Computed values

At the DFT-PBEsol level, FeTaNbO6 (Cm) (spins 120° spiral) shows a net moment of 0.0 μB per atom.
According to r2SCAN+rVV10, ScMnGe (Pnma) (remark: not the ground state) has a net moment of 1.2 μB per atom.
According to optB88-vdW, the Mn-Fe-In compound Mn2Fe5In (I4/mmm, #139) has a net moment of 1.4 μB per atom.
According to DFT-PBEsol, layered LiCrO2 (R-3m) (-1.6% uniaxial strain along [0001]) (remark: not the ground state) has a net moment of 0.8 μB per atom.
At the TASK level, the europium bromide EuBr3 (Cmcm, #63) shows a net moment of 1.5 μB per atom.
At the DFT-HSE06 level, the Sc-Co-Rh-Pt compound Sc3CoRh2Pt6 (C2/m, #12) (-3.6% biaxial strain in the (001) plane, other dimensions held) shows a net moment of 0.3 μB per atom.
At the HISS level, ErZrCo2 (Fm-3m) (-1.5% biaxial strain in the (110) plane) shows a net moment of 1.1 μB per atom.
At the DFT (LDA) level, the Rh-Co-Ni-Ga compound RhCo3Ni2Ga6 (I4/mmm, #139) (on the lattice of RhCo3Ni2Al6) (remark: doubtful) shows a net moment of 0.0 μB per atom.
According to LDA+SOC, MnGe (P6/mmm) (spins alternating (0001) planes) has a net moment of 0.0 μB per atom. Experimentally, MnGe (B20, P213) has a saturation moment per atom of 0.95 μB (in a saturating field, 5 K, approximate; field-induced technical saturation above about 13 T, helimagnet, magnetization curves).
At the DFT-r2SCAN level, the molybdenum titanium sulfide Mo2TiS6 (P-31m, #162) (on the lattice of Hf2TiS6) shows a net moment of 0.4 μB per atom.
At the DFT (LDA) level, Mn2AlB2 MAB phase shows a net moment of 0.1 μB per atom.
According to DFT (LDA), Hf2VS2Se4 (P-3m1, #164) (-1.6% uniaxial strain along [0001]) has a net moment of 0.1 μB per atom.
At the rev-vdW-DF2 level, the zirconium vanadium selenide ZrVSe4 (P2/m, #10) shows a net moment of 0.2 μB per atom.
According to vdW-DF2, Ba2LaRuO6 (R-3) (-0.8% uniaxial strain along [1-100]) has a net moment of 0.3 μB per atom.
At the DFT-r2SCAN level, hcp Ni (+1.5% uniaxial strain along [0001]) shows a net moment of 0.7 μB per atom. In the lab, unstrained Ni (fcc, Fm-3m) shows a saturation moment per atom of 0.6 μB.
At the DFT (LDA) level, the Hf-Fe-Ir compound Hf3FeIr2 (P4/mmm, #123) (+2.4% biaxial strain in the (001) plane) (remark: doubtful) shows a net moment of 0.1 μB per atom.
According to DFT-HSE06, UAsSe (I4/mmm, #139) has a net moment of 0.8 μB per atom. In experiments on UAsSe (P4/nmm), the saturation moment per atom is 0.43 μB (4.2 K, spontaneous moment from easy-axis magnetisation).
According to DFT-PBEsol, the Co-Pt-Pd compound Co2PtPd (P4/nmm, #129) has a net moment of 1.1 μB per atom.
According to DFT-PBEsol, the neodymium copper oxide Nd2CuO4 (I4/mmm, #139) (at 6 GPa) has a net moment of 0.8 μB per atom.
According to r2SCAN+SOC, the chromium iron telluride CrFe3Te4 (P-43m, #215) has a net moment of 1.3 μB per atom.
According to DFT-r2SCAN, the Ti-Co-Ir compound TiCo4Ir3 (I4/mmm, #139) (at 9 GPa) (remark: doubtful: it relaxed to a cell whose proportions differ from the given one's by over 8%) has a net moment of 1.1 μB per atom.
At the DFT-HSE06 level, the cesium sodium manganese hydride Cs2NaMnH6 (P-3m1, #164) (+3% biaxial strain in the (0001) plane) shows a net moment of 0.2 μB per atom.
According to optB86b-vdW+U, the uranium palladium arsenide UPdAs2 (P4/nmm, #129) has a net moment of 0.3 μB per atom.
According to DFT-r2SCAN, the iron indium sulfide FeIn2S4 (I-4, #82) (-1.5% biaxial strain in the (110) plane, other dimensions held) has a net moment of 0.6 μB per atom.